First-principles data

## Nb2SC MAX phase [P63/mmc]
PBE results
mean atomic volume: 14 Å³/atom

## α-germanium(II) telluride, -1% (0001) biaxial strain
PET-OMAD-S (machine-learned potential) results
mean atomic volume: 26 Å³/atom
experiment: unstrained GeTe (Fm-3m): volume = 27.27 Å³/atom (diffraction)

## cubic NiYSb [F$\bar{4}$3m]
LDA results
mean atomic volume: 20 Å³/atom
experiment: volume = 20.96 Å³/atom (diffraction)

## tetragonal SnCd$_{3}$Te$_{4}$ [P4/mmm]
PBE results
mean atomic volume: 30 Å³/atom

## rhombohedral TaAlC$_{2}$ [R$\bar{3}$m]
PBEsol results
mean atomic volume: 10 Å³/atom

## hexagonal Ga$_{2}$V [P6/mmm]
PBEsol results
mean atomic volume: 14 Å³/atom

## antifluorite disodium telluride
PBE results
mean atomic volume: 33 Å³/atom
experiment: volume = 32.42 Å³/atom (diffraction)

## tetragonal SnSi$_{2}$ [I$\bar{4}$m2]
PET-MAD-S 1.6 (machine-learned potential) results
mean atomic volume: 25 Å³/atom

## Mo3Ag [Cmmm]
SevenNet-0 (machine-learned potential) results
mean atomic volume: 16 Å³/atom

## KNa2CuO2 [I4mm]
PBEsol results
mean atomic volume: 17 Å³/atom

## tetragonal Li$_{2}$CN$_{2}$ (dilithium cyanamide) [I4/mmm], [001] axis strained uniaxially by +2%
r2SCAN results
mean atomic volume: 12 Å³/atom
experiment: unstrained Li2CN2 (I4/mmm): volume = 11.78 Å³/atom (diffraction)

## rock salt barium monotelluride
LDA results
mean atomic volume: 41 Å³/atom
experiment: volume = 42.62 Å³/atom (diffraction)

## HfTiWC2 [R3m]
MACE-MPA-0 (machine-learned potential) results
mean atomic volume: 12 Å³/atom

## trigonal Al$_{2}$BAs$_{3}$ [P3m1]
PBEsol+D3(BJ) results
mean atomic volume: 19 Å³/atom

## anatase-type zirconium(IV) oxide
PBEsol results
mean atomic volume: 14 Å³/atom
experiment: ZrO2 (P21/c): volume = 11.72 Å³/atom (diffraction)

## cubic Zn$_{4}$Li$_{4}$PN$_{3}$ [P$\bar{4}$3m]
WC results
mean atomic volume: 11 Å³/atom

## alpha′-InAg$_{3}$, -0.5% (001) biaxial strain
PBEsol+D3(BJ) results
remark: doubtful: the k-mesh, or the interpolation on it, may be too coarse
mean atomic volume: 17 Å³/atom
experiment: unstrained InAg3 (Pm-3m): volume = 17.79 Å³/atom (diffraction)

## rock salt baria
PBE+D3 results
mean atomic volume: 22 Å³/atom

## LiC [Immm], at 4 GPa
LDA results
mean atomic volume: 10 Å³/atom
experiment: LiC (Immm) at ambient pressure: volume = 11.99 Å³/atom (diffraction)

## half-Heusler FeTaSb
PBEsol results
mean atomic volume: 17 Å³/atom

## cubic barium metastannate, P = 20 GPa
r2SCAN+D3(BJ) results
mean atomic volume: 13 Å³/atom
experiment: BaSnO3 (Pm-3m) at ambient pressure: volume = 13.87 Å³/atom (diffraction)

## zinc blende indium monophosphide, P = 4 GPa
GFN1-xTB (tight binding) results
mean atomic volume: 25 Å³/atom
experiment: InP (F-43m) at ambient pressure: volume = 25.03 Å³/atom (diffraction)

## antifluorite disodium selenide [Fm$\bar{3}$m], +2% (110) biaxial strain
PBEsol results
mean atomic volume: 27 Å³/atom
experiment: unstrained Na2Se (Fm-3m): volume = 26.31 Å³/atom (diffraction)

## tetragonal Al$_{2}$TaTi [P4/mmm]
PBE results
mean atomic volume: 17 Å³/atom

## α-titanium [P6$_{3}$/mmc], -0.8% (0001) biaxial strain
AM05 results
mean atomic volume: 17 Å³/atom
experiment: unstrained Ti (P63/mmc): volume = 17.66 Å³/atom (diffraction)

## C15 ZrMo2 [Fd-3m]
vdW-DF-C09 results
mean atomic volume: 18 Å³/atom
experiment: volume = 18.20 Å³/atom (diffraction)

## Hg4TeS3 [P-43m]
LDA results
mean atomic volume: 27 Å³/atom

## cubic boron monoarsenide, +2% (001) biaxial strain
PBEsol results
mean atomic volume: 14 Å³/atom
experiment: unstrained BAs (F-43m): volume = 13.63 Å³/atom (diffraction)

## rock-salt NaCl [Fm-3m], -1.5% biaxial strain in the (001) plane
PBEsol results
mean atomic volume: 21 Å³/atom
experiment: unstrained NaCl (Fm-3m): volume = 21.99 Å³/atom (293 K, diffraction)

## cubic ordered Rb$_{0.75}$K$_{0.25}$I [Pm$\bar{3}$m]
PET-OMAD-S (machine-learned potential) results
mean atomic volume: 47 Å³/atom

## zinc blende mercury(II) selenide [F$\bar{4}$3m], P = 6 GPa
AM05 results
mean atomic volume: 26 Å³/atom
experiment: HgSe (F-43m) at ambient pressure: volume = 28.15 Å³/atom (diffraction)

## cubic Ga$_{2}$RuLi [Fm$\bar{3}$m]
PET-OMAD-S (machine-learned potential) results
mean atomic volume: 13 Å³/atom
experiment: volume = 14.03 Å³/atom (diffraction)